First-principles data

When wurtzite magnesia is calculated with PBEsol, the lattice parameter a is 3.301 Å, the c is 5.016 Å, the calculated density is 2.828 g/cm^3, the average nearest-neighbor distance is 1.974 Å, the minimum distance from Mg to its nearest neighbors is 1.974 Å and the maximum first-shell bond length around magnesium is 1.992 Å. Experimentally, MgO (Fm-3m) has a density of 3.58 g/cm³ (Irtran 5). When CeRu4P12 (space group Im-3) is calculated with LDA, the lattice parameter a is 7.969 Å, the calculated density is 6.011 g/cm^3, the average nearest-neighbor distance is 2.354 Å, the minimum distance from Ru to its nearest neighbors is 2.319 Å and the maximum first-shell bond length around ruthenium is 2.319 Å. As measured, CeRu4P12 (Im-3) has a = 8.038 Å (filled skutterudite). When GaAl$_{2}$N$_{3}$ (space group P6$_{3}$mc) is calculated with PBEsol, the lattice parameter a is 3.136 Å, the c is 15.18 Å, the calculated density is 4.258 g/cm^3 and the average nearest-neighbor distance is 1.905 Å. When YCr4Mn3O12 (space group Im-3) is calculated with PBE+U, the lattice parameter a is 7.479 Å. We ran PBEsol on MgCoNi$_{2}$C (space group P4/mmm) and found that its lattice parameter a is 3.792 Å, its c is 3.676 Å, its calculated density is 6.678 g/cm^3, its average nearest-neighbor distance is 2.022 Å, its minimum distance from C to its nearest neighbors is 1.838 Å and its maximum first-shell bond length around carbon is 1.896 Å. When ordered W$_{0.75}$Mo$_{0.25}$S$_{0.75}$Se$_{1.25}$ (space group Cm) (biaxially strained by +0.8% in the (100) plane) is calculated with PBE+D3(BJ), the lattice parameter a is 25.66 Å, the b is 3.256 Å, the c is 5.639 Å, the calculated density is 8.224 g/cm^3, the average nearest-neighbor distance is 2.465 Å and the minimum distance from S to its nearest neighbors is 2.412 Å. We ran PBE on CaMgH$_{4}$ (space group P2$_{1}$/m) and found that its lattice parameter a is 5.863 Å, its b is 3.652 Å, its c is 6.110 Å, its calculated density is 1.765 g/cm^3, its average nearest-neighbor distance is 2.016 Å and its interaxial angle β in the conventional cell is 100.3 deg. When Ag$_{3}$FeP$_{2}$O$_{8}$ (space group C2/m) is calculated with PBE+U, the lattice parameter a is 8.678 Å, the b is 5.413 Å, the c is 7.561 Å and the interaxial angle β in the conventional cell is 96.00 deg. We ran PBEsol on CuBS$_{2}$ (space group I$\bar{4}$2d) and found that its lattice parameter a is 4.938 Å, its c is 9.014 Å, its calculated density is 4.184 g/cm^3, its average nearest-neighbor distance is 2.013 Å, its minimum distance from S to its nearest neighbors is 1.938 Å and its maximum first-shell bond length around sulfur is 1.938 Å. When CuBS2 (I-42d) is measured, a = 5.044, c = 8.947 Å (powder X-ray diffraction). We ran PBEsol on sodium lanthanum titanate (NaLaTi$_{2}$O$_{6}$) (space group Amm2) (biaxially strained by -2.4% in the (010) plane) and found that its lattice parameter a is 7.606 Å, its b is 5.548 Å, its c is 5.315 Å, its calculated density is 5.237 g/cm^3, its average nearest-neighbor distance is 2.046 Å and its minimum distance from Na to its nearest neighbors is 2.652 Å. When ordered In$_{0.5}$Ga$_{0.5}$Se$_{0.5}$Te$_{0.5}$ (space group R3m) (biaxially strained by -2.4% in the (0001) plane) is calculated with PBE+D3(BJ), the lattice parameter a is 3.962 Å, the c is 25.26 Å, the calculated density is 5.674 g/cm^3, the average nearest-neighbor distance is 2.631 Å, the minimum distance from Ga to its nearest neighbors is 2.614 Å and the maximum first-shell bond length around gallium is 2.648 Å. When InGaO$_{3}$ (space group Cm) (under uniaxial strain of -1% in the [010] direction) is calculated with PBEsol, the lattice parameter a is 12.24 Å, the b is 3.145 Å, the c is 6.435 Å, the calculated density is 6.489 g/cm^3, the average nearest-neighbor distance is 1.951 Å and the minimum distance from Ga to its nearest neighbors is 1.866 Å. When ordered K$_{0.5}$Na$_{0.5}$BiHf$_{2}$O$_{6}$ (space group Pmm2) (biaxially strained by -1% in the (100) plane) is calculated with PBEsol, the lattice parameter a is 5.776 Å, the b is 8.126 Å, the c is 5.831 Å, the calculated density is 8.410 g/cm^3, the average nearest-neighbor distance is 2.094 Å and the minimum distance from O to its nearest neighbors is 1.988 Å. When Pd$_{2}$Na (space group P6$_{3}$/mmc) (biaxially strained by +2.4% in the (0001) plane) is calculated with PBE, the lattice parameter a is 5.504 Å, the c is 17.30 Å, the calculated density is 6.902 g/cm^3, the average nearest-neighbor distance is 2.838 Å, the minimum distance from Pd to its nearest neighbors is 2.671 Å and the maximum first-shell bond length around palladium is 2.787 Å. When Mg$_{2}$Cr$_{2}$MnO$_{8}$ (space group Pmn2$_{1}$) is calculated with PBE+U, the lattice parameter a is 5.923 Å, the b is 4.940 Å and the c is 9.522 Å. We ran PBE on Ti2Si3C5 (space group P3m1) and found that its lattice parameter a is 3.186 Å, its c is 13.20 Å, its calculated density is 3.436 g/cm^3 and its average nearest-neighbor distance is 1.935 Å. We ran PBE on chalcopyrite copper gallium telluride (biaxially strained by +0.8% in the (001) plane) and found that its lattice parameter a is 6.145 Å, its c is 12.06 Å, its calculated density is 5.665 g/cm^3, its average nearest-neighbor distance is 2.623 Å, its minimum distance from Ga to its nearest neighbors is 2.691 Å and its maximum first-shell bond length around gallium is 2.691 Å. In experiments on unstrained CuGaTe2 (chalcopyrite, I-42d), a = 6 Å (300 K) and the density is 5.99 g/cm³. We ran PBE on NbFeGa (space group Pnma) and found that its lattice parameter a is 6.625 Å, its b is 3.491 Å and its c is 7.725 Å. When Ag$_{9}$InSnBi (space group P3m1) is calculated with PBE, the lattice parameter a is 6.080 Å, the c is 7.455 Å, the calculated density is 9.832 g/cm^3 and the average nearest-neighbor distance is 2.990 Å. We ran PBE+D3(BJ) on AlB$_{5}$N$_{6}$ (space group R32) (biaxially strained by +2% in the (0001) plane) and found that its lattice parameter a is 4.617 Å, its c is 19.34 Å, its calculated density is 2.303 g/cm^3, its average nearest-neighbor distance is 1.516 Å, its minimum distance from Al to its nearest neighbors is 1.764 Å and its maximum first-shell bond length around aluminum is 1.764 Å. We ran rev-vdW-DF2 on hexagonal boron nitride and found that its lattice parameter a is 2.510 Å, its c is 6.548 Å, its calculated density is 2.307 g/cm^3, its average nearest-neighbor distance is 1.449 Å and its shortest interatomic distance involving B is 1.449 Å. In the lab, it shows a = 2.504, c = 6.66 Å (hexagonal (h-BN)) and a density of 2.25 g/cm³ (layered, graphite-like). When calcium magnesium nitride (CaMg$_{2}$N$_{2}$) (space group P$\bar{3}$m1) is calculated with PBE, the lattice parameter a is 3.556 Å, the c is 6.119 Å, the calculated density is 2.892 g/cm^3 and the average nearest-neighbor distance is 2.229 Å. As measured, it has a = 3.54, c = 6.091 Å. We ran PBEsol on PbSi$_{2}$Ge$_{3}$ (space group Cm) (biaxially strained by +2.25% in the (100) plane) and found that its lattice parameter a is 17.63 Å, its b is 4.145 Å, its c is 8.410 Å, its calculated density is 5.364 g/cm^3, its average nearest-neighbor distance is 2.463 Å and its minimum distance from Pb to its nearest neighbors is 2.655 Å. When TiMoN$_{2}$ (space group P3m1) is calculated with PBE, the lattice parameter a is 2.889 Å, the c is 22.02 Å, the calculated density is 7.172 g/cm^3, the average nearest-neighbor distance is 2.152 Å, the minimum distance from Mo to its nearest neighbors is 2.183 Å and the maximum first-shell bond length around molybdenum is 2.202 Å. We ran PBE on Mo3P (space group I-42m) (+1% biaxial strain in the (001) plane) and found that its lattice parameter a is 9.932 Å, its c is 4.802 Å, its calculated density is 8.942 g/cm^3, its average nearest-neighbor distance is 2.480 Å, its minimum distance from Mo to its nearest neighbors is 2.456 Å and its maximum first-shell bond length around molybdenum is 3.225 Å. When unstrained Mo3P (tetragonal alpha-V3S type, I-42m) is measured, a = 9.791, c = 4.826 Å (300 K, powder XRD). When unstrained Mo3P (tetragonal, I-42m) is measured, the density is 9.14 g/cm³. When AgCrTaO$_{5}$ (space group C2/c) is calculated with PBE+U, the lattice parameter a is 7.369 Å, the b is 8.972 Å, the c is 7.619 Å and the interaxial angle β in the conventional cell is 116.0 deg. When ordered MoSe$_{0.5}$Te$_{1.5}$ (space group P3m1) (biaxially strained by +0.75% in the (0001) plane) is calculated with rev-vdW-DF2, the lattice parameter a is 3.502 Å, the c is 13.74 Å, the calculated density is 7.439 g/cm^3, the average nearest-neighbor distance is 2.677 Å, the minimum distance from Mo to its nearest neighbors is 2.575 Å and the maximum first-shell bond length around molybdenum is 2.735 Å. When PdNi$_{3}$GeSi$_{3}$ (space group Pm) is calculated with PBEsol, the lattice parameter a is 5.259 Å, the b is 3.410 Å, the c is 5.731 Å, the calculated density is 7.101 g/cm^3, the average nearest-neighbor distance is 2.316 Å and the interaxial angle β in the conventional cell is 90.34 deg. We ran PBE on Cd$_{7}$S$_{3}$Se$_{2}$Te$_{2}$ (space group Imm2) (biaxially strained by +0.5% in the (010) plane) and found that its lattice parameter a is 4.409 Å, its b is 30.66 Å, its c is 6.204 Å, its calculated density is 5.132 g/cm^3, its average nearest-neighbor distance is 2.643 Å and its minimum distance from S to its nearest neighbors is 2.574 Å. We ran PBEsol on PtPdSi$_{2}$ (space group Pmn2$_{1}$) and found that its lattice parameter a is 3.559 Å, its b is 5.544 Å, its c is 5.967 Å, its calculated density is 10.09 g/cm^3 and its average nearest-neighbor distance is 2.423 Å. We ran PBE on Ni$_{4}$AgZn$_{5}$ (space group P4/mmm) and found that its lattice parameter a is 2.741 Å, its c is 17.13 Å, its calculated density is 8.638 g/cm^3, its average nearest-neighbor distance is 2.541 Å, its minimum distance from Ag to its nearest neighbors is 2.741 Å and its maximum first-shell bond length around silver is 2.866 Å. We ran r2SCAN on PbMgSe2 (space group R-3m) (at 1 GPa) and found that its lattice parameter a is 4.072 Å, its c is 20.46 Å, its calculated density is 6.602 g/cm^3, its average nearest-neighbor distance is 2.840 Å and its average distance from the Mg site to its 6 nearest neighbors is 2.770 Å.